Calculated properties

indium monotelluride (InTe), atomically thin sheet, fixed InSe cell by HSE06@PBE => ionization potential (IP) 5.12 eV
InGaAl2O6 (R32, #155), ordering with R32 symmetry, 100% of pairs unlike by PBE => calculated band-gap energy 3.00 eV
MoNi2Sn (Fm-3m, #225), ε_biax = +1.5% in the (001) plane by LDA => DOS within ~0.2 eV of EF 1.340 states/eV per atom, average Fermi velocity 2.236 10⁵ m/s, DOS spin polarization near EF 13.48 %, largest atomic spin magnetic moment 0.297 Bohr magnetons
BaPbPI (Pmm2, #25), under an applied pressure of 1.5 GPa by PBEsol (remark: doubtful: the gap is so narrow that the bands may be crossed or inverted) => calculated minimum direct energy gap 0.768 eV
Al3GaO6 (R-3), R-3 order with 29% unlike pairs by PET-MAD-S 1.6 (machine-learned potential) => energy relative to the R3 ordering -0.909 meV per atom
rock salt lanthanum monosulfide (Fm-3m, #225) by WC => cell volume per atom 24.6 A^3/atom; vs experimental value: volume 25.08 Å³/atom (diffraction)
Zr5SiN8 (I-4, #82) by PET-MAD-S 1.6 (machine-learned potential) => lowest optical phonon frequency at Γ (imaginary shown as negative) -56.05 cm^-1
Fe2CoAl (P4/mmm) by EAM (force field) (remark: doubtful: it relaxed to a cell whose proportions differ from the given one's by over 8%) => lowest optical phonon frequency at Γ (imaginary shown as negative) 188.3 cm^-1
CrRh3 (Pm-3m, #221) by SevenNet-0 (machine-learned potential) => enthalpy of formation -0.15 eV atom⁻¹
TiWO5 (Amm2), +3.6% biaxial strain in the (001) plane, other dimensions held by PBEsol => nearest-neighbor distance averaged over all atoms 1.924 angstrom, distance from tungsten to the closest atom in its first coordination shell 1.825 angstrom, maximum distance from W to its first-shell neighbors 1.987 angstrom
GaAuS3 (C2/c, #15) by PBE => direction-averaged hole mass mh (harmonic mean) 0.787 m_0
wurtzite ZnS (P63mc), started as wurtzite by r2SCAN => enthalpy of formation -1.00 eV atom⁻¹; vs experimental value: ZnS (phase not stated): formation enthalpy -205.98 kJ/mol (298.15 K)
Sn4AsF4Cl (Cm, #8), under an applied pressure of 6 GPa by rev-vdW-DF2 => maximum distance from As to its first-shell neighbors 2.741 angstrom, relative volume change -15.54 %
GeSi5 (P3m1, #156) by r2SCAN => enthalpy of formation 0.01 eV atom⁻¹
AlGeSiO6 (P2, #3), ε_biax = +1.6% in the (001) plane by LDA => calculated band-gap energy 0.00 eV
SnZn3Ti4O12 (Im-3) by PBEsol => cell volume per atom 10.4 A^3/atom
LuAP (LuAlO3) (R-3c, #167) by PBEsol => cell volume per atom 9.9 A^3/atom
SrZrNi4Si4 (P4mm) by SevenNet-l3i5 (machine-learned potential) => lowest optical phonon frequency at Γ (imaginary shown as negative) 85.06 cm^-1
TiHf3Se4Te4 (P3m1, #156) by PBE+D3(BJ) => calculated band-gap energy 0.00 eV
ZrTiS3Se (P3m1, #156), under +5.4% shear between [1-100] and [0001] by HSE06 => calculated minimum direct energy gap 0.940 eV
LaZrNO2 (Pmma) by revPBE => CBM effective mass 0.53 m_0
PbAsO3 (Fm-3m), at 2 GPa by PBEsol (remark: without LO-TO splitting) => maximum zone-center phonon frequency (no LO-TO splitting) 609 cm^-1
LuAlNb2O8 (Cm, #8) by rSCAN (remark: doubtful: it includes the strain energy of another functional's geometry) => enthalpy of formation -3.10 eV atom⁻¹
copper aluminum oxide (CuAlO2) (P3m1, #156) by MACE-MPA-0 (machine-learned potential) => elastic stiffness coefficient c44 24.69 GPa